Simulation summary

At the PBE+U level, hexagonal Er3Gd2Si3C (P6_3/mcm, #193) shows a lattice constant a of 8.456 Å and a lattice constant c of 6.417 Å.
At the r2SCAN meta-GGA level, hexagonal close-packed Lu (+1.5% uniaxial strain parallel to [11-20]) shows a density of states within about 0.2 eV of the Fermi level of 1.645 states/eV per atom, a mean Fermi velocity of 3.044 10⁵ m/s, an energy relative to the unstrained cell of 1.675 meV/atom and a uniaxial stress, positive in tension of 1.174 GPa.
At the PET-OMat-S (machine-learned potential) level, monoclinic YSc2InN4 (Cm, #8) shows a lowest optical phonon at the zone centre (negative if imaginary) of 118.2 cm⁻¹.
At the DFT (PBEsol) level, NaCa2AlSe4 (I-42m) shows an energy of formation of -1.36 eV per atom.
At the CHGNet 0.3.0 (machine-learned potential) level, orthorhombic Y2S3 (Fddd, #70) (biaxial ε_∥ = +2%, (001) plane) shows a volume of 27.1 Å³ per atom. In the lab, unstrained Y2S3 (P21/m) shows a volume of 23.57 Å³/atom (293 K, diffraction).
According to AM05, cubic Ta3VC4 (Pm-3m, #221) (+1.6% uniaxial strain parallel to [001]) has a density of states within about 0.2 eV of the Fermi level of 0.447 states/eV per atom.
At the DFT (PBEsol) level, cubic GeSiO3 (Pm-3m, #221) (using the GeTiO3 cell parameters) shows a calculated band gap of 0.97 eV.
At the r2SCAN meta-GGA level, Sc3Au2Ag (P4/mmm) shows a density of 8.988 g/cm³, a mean distance to the nearest neighbour of 2.930 Å, a lattice constant a of 3.405 Å, a lattice constant c of 10.15 Å and a mean distance from the Au site to its 8 nearest neighbours of 2.930 Å.
At the SevenNet-l3i5 (machine-learned potential) level, tetragonal UWN4 (P4/mmm, #123) (biaxial ε_∥ = +0.5%, (001) plane) (remark: without LO-TO splitting) shows a top optical phonon of 644 cm⁻¹.
According to MACE-MPA-0 (machine-learned potential), tetragonal LaCrRh6 (P4/mmm, #123) has a bulk modulus of 169 GPa.
According to DFT-LDA, monoclinic Ca5Pt4 (C2/m, #12) (biaxial ε_∥ = +0.75%, (001) plane) (remark: doubtful: the k-mesh, or the interpolation on it, may be too coarse) has a density of states within about 0.2 eV of the Fermi level of 0.277 states/eV per atom.
At the PET-MAD-S 1.6 (machine-learned potential) level, monoclinic Fr3CuAg2Bi2 (C2/m, #12) shows a lowest optical phonon at the zone centre (negative if imaginary) of 12.81 cm⁻¹.
At the PET-OMat-S (machine-learned potential) level, orthorhombic CoNiB (Aem2, #39) (biaxial ε_∥ = -1.5%, (100) plane) shows a volume of 8.5 Å³ per atom.
At the r2SCAN meta-GGA level, Zn4S2SeTe (P3m1) (+1% uniaxial strain along [0001]) shows a mean transverse strain of -0.226 %.
According to vdW-DF2, C34H44 (P-1) (at 4.5 GPa) has a calculated smallest direct gap of 1.244 eV.
At the EV93 level, tetragonal NaMnSb2 (P4/nmm, #129) shows a density of states within about 0.2 eV of the Fermi level of 0.618 states/eV per atom and a largest spin moment on one atom of 3.738 μB.
According to r2SCAN meta-GGA, orthorhombic BaSrHfS4 (Cmmm, #65) (biaxial ε_∥ = -0.5%, (001) plane) (remark: doubtful) has a hole mass (harmonic mean over directions) of 0.876 m_e.
At the r2SCAN meta-GGA level, orthorhombic Mn3Ni5 (Cmmm, #65) (+2% uniaxial strain parallel to [010]) shows a density of states within about 0.2 eV of the Fermi level of 0.431 states/eV per atom, a spin polarisation near the Fermi level of -31.27 % and a largest spin moment on one atom of 3.646 μB.
At the DFT (PBEsol) level, cubic MnCo2Pb (Fm-3m, #225) (+1.5% uniaxial strain parallel to [001]) shows a density of states within about 0.2 eV of the Fermi level of 0.408 states/eV per atom, a mean Fermi velocity of 4.892 10⁵ m/s, a largest spin moment on one atom of 3.191 μB, an energy relative to the unstrained cell of 0.974 meV/atom and a uniaxial stress, positive in tension of 1.500 GPa.
According to DFT (PBEsol), rhombohedral Cd2ScBiO6 (R3, #146) has a hole mass (harmonic mean over directions) of 2.556 m_e.
At the r2SCAN meta-GGA level, orthorhombic Ta3FePd (Cmme, #67) shows a volume of 16.2 Å³ per atom.
According to MS2, Sc2InTe (R-3m) has a density of states within about 0.2 eV of the Fermi level of 0.452 states/eV per atom and a mean Fermi velocity of 4.574 10⁵ m/s.
According to optB88-vdW, tetragonal CsRb3S2 (P-4m2, #115) has a hole mass (harmonic mean over directions) of 2.143 m_e.
At the DFT (PBEsol) level, tetragonal Mn2Fe3Pt2Ni3 (P4/mmm, #123) (remark: doubtful) shows a transverse speed of sound in a polycrystal of 2.816 km/s and an elastic Debye temperature of 406.4 K.